IrSi3 (P63mc): calculated and measured properties

Density
- calculated, r2SCAN: 7.66 g/cm³
- measured: 8.64 g/cm³ (hexagonal)
- measured: 8.48 g/cm³ (hexagonal, X-ray density)

Band gap
- calculated, r2SCAN: 0.00 eV
- measured: 0 eV (hexagonal, a metal, no gap)

Volume
- calculated, PBE0: 15.2 Å³/atom
- calculated, PBEsol: 15.34 Å³/atom
- calculated, r2SCAN0: 15.01 Å³/atom
- calculated, HSE06: 15.33 Å³/atom
- calculated, PBE+D3: 15.2 Å³/atom
- calculated, LDA: 15.09 Å³/atom
- calculated, LAK: 15.62 Å³/atom
- calculated, r2SCAN: 15.43 Å³/atom
- calculated, MS2: 15.2 Å³/atom
- calculated, r2SCAN+D3: 15.19 Å³/atom
- calculated, HSE06+D3: 14.59 Å³/atom
- calculated, optB88-vdW: 16.13 Å³/atom
- calculated, HSEsol: 14.97 Å³/atom
- calculated, PBE: 15.88 Å³/atom
- measured: 13.57 Å³/atom (diffraction)

Lattice constant a
- calculated, LAK: 4.725 Å
- calculated, vdW-DF2: 4.891 Å
- calculated, rev-vdW-DF2: 4.776 Å
- calculated, r2SCANh: 4.716 Å
- calculated, optB86b-vdW: 4.774 Å
- calculated, PBE0: 4.716 Å
- calculated, r2SCAN: 4.725 Å
- calculated, OFR2: 4.734 Å
- calculated, PBEsol: 4.745 Å
- calculated, AM05: 4.74 Å
- calculated, HSE06: 4.727 Å
- calculated, rVV10: 4.803 Å
- calculated, PBE: 4.778 Å
- calculated, LDA: 4.715 Å
- measured: 4.35 Å (hexagonal)
- measured: 4.354 Å (hexagonal IrSi3 type, powder)
- measured: 4.351 Å (diffraction)

Lattice constant c
- calculated, optB86b-vdW: 6.364 Å
- calculated, PBE: 6.425 Å
- calculated, vdW-DF3-opt2: 6.359 Å
- calculated, r2SCANh: 6.385 Å
- calculated, BLYP: 6.712 Å
- calculated, PBE0: 6.314 Å
- calculated, r2SCAN+D3: 6.325 Å
- calculated, r2SCAN: 6.385 Å
- calculated, RPBE: 6.46 Å
- calculated, HSE06: 6.338 Å
- calculated, revTPSS: 6.205 Å
- calculated, vdW-DF2: 6.82 Å
- calculated, LDA: 6.27 Å
- calculated, PBEsol: 6.292 Å
- measured: 6.61 Å (hexagonal)